[DFT-PBEsol] C2 Cr1 (space group P6/mmm, #191), fixed CrB₂ cell: magnetic moment = 0.6 Bohr magnetons per atom
[DFT-r2SCAN] Cr1 Fe1 Pd1 Pt1 (space group Pmm2, #25), +3.38% shear deformation between [001] and [010]: magnetic moment = 0.0 Bohr magnetons per atom
[DFT (LDA)] Cr1 Na1 O2 (space group C2/m, #12): magnetic moment = 0.0 Bohr magnetons per atom
[WC] FeCoPtNi (space group Pmmm), +4.5% shear strain between [010] and [100]: magnetic moment = 1.4 Bohr magnetons per atom [measured: unstrained FeCoPtNi (alloy, Fm-3m): saturation moment per atom 1.452 μB (50 K, isothermal magnetization)]
[DFT-PBEsol] Fe1 Ni6 Pt1 (space group P4/mmm, #123), uniaxially strained by +3% along [100], zero transverse strain: magnetic moment = 0.8 Bohr magnetons per atom
[DFT-PBE] La3CoNi2Hg (space group Cmcm): magnetic moment = 0.0 Bohr magnetons per atom
[revPBE] YBaCuFeO5 (space group P4mm), +1.5% uniaxial strain along [001]: magnetic moment = 0.5 Bohr magnetons per atom
[DFT-PBE] Al3 Cu1 In2 O8 (space group Cm, #8), (001) in-plane biaxial strain of +1.6%: magnetic moment = 0.0 Bohr magnetons per atom
[DFT (LDA)] Mg1 Ni2 Zn1 (space group Fm-3m, #225), fixed MgNi₂Sn cell: magnetic moment = 0.0 Bohr magnetons per atom
[DFT-PBEsol] Co2 Ni1 Ru1 (space group P-6m2, #187): magnetic moment = 0.8 Bohr magnetons per atom
[PBE+U] Hf1 O8 Ti2 V1 (space group P2, #3), (010) in-plane biaxial strain of +1.6%: magnetic moment = 0.1 Bohr magnetons per atom
[RPBE] ReNbTe4 (space group P3m1), at 1.5 GPa: magnetic moment = 0.1 Bohr magnetons per atom
[AM05] Fe2 Ni3 Pt3 (space group P4mm, #99), +2% axial strain in the [001] direction: magnetic moment = 1.1 Bohr magnetons per atom
[revPBE] Ni1 Pd1 (space group R-3m, #166): magnetic moment = 0.5 Bohr magnetons per atom
[DFT-PBEsol] CuCrS2 (space group R3m), +3% biaxial strain in the (0001) plane, other dimensions held: magnetic moment = 0.8 Bohr magnetons per atom
[DFT-PBE] Cr3 N1 Ti1 (space group R-3m, #166): magnetic moment = 0.0 Bohr magnetons per atom
[vdW-DF-C09] Bi2 O6 Ru1 V1 (space group P4/mmm, #123), pressure: 8 GPa: magnetic moment = 0.1 Bohr magnetons per atom
[PBE+U] C2 Co1 K2 O6 (space group Fdd2, #43): magnetic moment = 0.3 Bohr magnetons per atom
[PBE+U] Cu1 Na1 O12 V6 (space group P2, #3): magnetic moment = 0.4 Bohr magnetons per atom
[DFT-PBEsol] Bi1 Co1 Mn1 (space group Pnma, #62): magnetic moment = 1.5 Bohr magnetons per atom
[DFT (LDA)] CoCu3Al3 (space group R3m), +1.2% biaxial strain in the (0001) plane: magnetic moment = 0.1 Bohr magnetons per atom
[DFT (LDA)] Co3 Fe1 (space group Pm-3m, #221): magnetic moment = 1.8 Bohr magnetons per atom
[DFT-PBEsol] W4VN5 (space group I4/m), at 4.5 GPa (remark: doubtful): magnetic moment = 0.2 Bohr magnetons per atom
[DFT-r2SCAN] Ba2 Cu1 S3 (space group P-6, #174): magnetic moment = 0.2 Bohr magnetons per atom
[DFT-PBEsol] Fe2 Ge3 Si1 (space group Fmm2, #42), +3% shear deformation between [001] and [010]: magnetic moment = 0.0 Bohr magnetons per atom
[RPBE] Mn1 O6 Pb2 V1 (space group Pmm2, #25): magnetic moment = 0.4 Bohr magnetons per atom
[DFT-PBEsol] Sc2BiFeO6 (space group R3), +3% biaxial strain in the (11-20) plane: magnetic moment = 0.5 Bohr magnetons per atom
[DFT-r2SCAN] Ba2 O6 Ru1 Zr1 (space group Fm-3m, #225), fixed Ba₂TiRuO₆ cell: magnetic moment = 0.2 Bohr magnetons per atom
[DFT-PBEsol] trirutile CoTa₂O₆, ferromagnetic configuration: magnetic moment = 0.3 Bohr magnetons per atom
[PBE+U] Ca3 Cr2 Mn1 O8 (space group P2₁, #4): magnetic moment = 0.6 Bohr magnetons per atom
[HSEsol] Co1 F3 K1 (space group P4/mmm, #123), -3% axial strain in the [100] direction: magnetic moment = 0.0 Bohr magnetons per atom
[r²SCAN+rVV10] Al1 Cr2 O6 V1 (space group R3, #146), +2% (0001) biaxial strain, out-of-plane dimension fixed (remark: not the ground state): magnetic moment = 0.8 Bohr magnetons per atom